Formula & Space group & Method & Result & experiment \\
\hline
NaBaTbWO6 & F-43m & r2SCAN & electron density of states mass 2.9 m_e; effective density of conduction states at 300 K 1.2e+20 per cm³; distance to the next conduction band 0.12 eV; hole mass 2.5 m_e; hole density of states mass 9.8 m_e; effective density of valence states at 300 K 7.6e+20 per cm³ & - \\
KTlSn & C2/m & r2SCAN & states at Fermi level with spin-orbit coupling 0.19 per eV per atom & - \\
Pt3Se4 & R-3m & r²SCAN+rVV10 & interband ε2 (0.5 eV) 18; interband ε2 (0.75 eV) 22; interband ε2 (1 eV) 39; interband ε2 (1.25 eV) 37; interband ε2 (1.5 eV) 32; interband ε2 (2 eV) 24 & - \\
N2H4·H2O & P3121 & r²SCAN+rVV10 & volume 7.7 Å³ per atom & - \\
MnPd9Sn2 & P4/mmm & r2SCAN & calculated band gap with spin-orbit coupling 0.00 eV & - \\
TiRh2Pd & P4/mmm & r2SCAN & shear modulus 123 GPa; Young's modulus 315 GPa; Poisson ratio 0.28; density 10.5 g/cm³; hydrostatic bulk modulus 235 GPa; universal anisotropy index 0.46 & - \\
Ti11Sb5 & I422 & r2SCAN & electrons per atom (filled shells, Ti 3d) 3.0; band centre from the Fermi level (filled shells, Ti 3d) -1.34 eV; electrons per atom (filled shells, Sb 5s) 1.5; band centre from the Fermi level (filled shells, Sb 5s) -10.41 eV; electrons per atom (filled shells, Sb 5p) 3.8; band centre from the Fermi level (filled shells, Sb 5p) -3.81 eV & - \\
TlTi2F7 & Cmmm & r²SCAN+U & nearest neighbours (Ti–F) 1.99 Å; nearest neighbours (Tl–F) 2.85 Å & - \\
Hf2Ta4C3P3 & C2/c & r2SCAN & states at Fermi level with spin-orbit coupling 0.23 per eV per atom; cohesive energy with spin-orbit coupling 7.25 eV/atom & - \\
ScZn4Ga & P6/mmm & r2SCAN & electrons per atom (filled shells, Sc 3d) 2.5; band centre from the Fermi level (filled shells, Sc 3d) -1.99 eV; electrons per atom (filled shells, Zn 3d) 10; band centre from the Fermi level (filled shells, Zn 3d) -7.70 eV; electrons per atom (filled shells, Ga 4s) 1.6; band centre from the Fermi level (filled shells, Ga 4s) -6.50 eV & - \\
NaCd4As3 & R-3m & r2SCAN & volume 24.6 Å³ per atom & volume = 24.12 Å³/atom (200 K, diffraction) \\
Fe3CrV2(PO4)6 & P1 & r²SCAN+U & field gradient Vzz (Cr) 0.88 ×10²¹ V/m²; field gradient's asymmetry (Cr) 0.85; quadrupole coupling size (Cr) 3.18 MHz; highest NQR line (Cr) 1.77 MHz & - \\
Fe3CoRh2 & Cmmm & r2SCAN & net moment 2.26 μB per atom & - \\
YNi2AsN & Cmcm & r2SCAN & states at the Fermi level 0.59 per eV per atom & - \\
Tl2NiF4 & I4/mmm & r²SCAN+U & energy of formation -2.11 eV per atom & - \\
CaScSe2 & R-3m & r2SCAN & interband ε2 (3 eV) 0.68; interband ε2 (5 eV) 6.8 & - \\